1. trigonal selenium (#152), -1% biaxial strain parallel to (0001): DFT (LDA) (remark: doubtful: the gap is so narrow that the bands may be crossed or inverted) computed min. direct gap 0.130 eV; vs measured: unstrained Se (P3221): smallest direct gap 1.95 eV (at an unstated temperature)
2. rhombohedral ScZnAlO<sub>4</sub> (#160), -3% biaxial strain parallel to (0001): DFT (PBEsol) volume 10.4 Å3/atom
3. SnSi4Ge5 (R3m), +1% biaxial strain in the (11-20) plane: DFT (PBE) energy difference ΔE with respect to the unstrained lattice 2.004 meV atom⁻¹, ⟨σ<sub>∥</sub>⟩ (tension positive) 1.399 GPa
4. rhombohedral PTaSi<sub>2</sub> (#160), pressurized to 8 GPa: DFT (PBE) length of lattice vector a 3.081 Å, length of lattice vector c 21.68 Å, density ρ 7.494 g cm⁻³, average nearest-neighbor distance ⟨d<sub>NN</sub>⟩ 2.462 Å, mean bond length between the P site and its 6 nearest neighbours 2.436 Å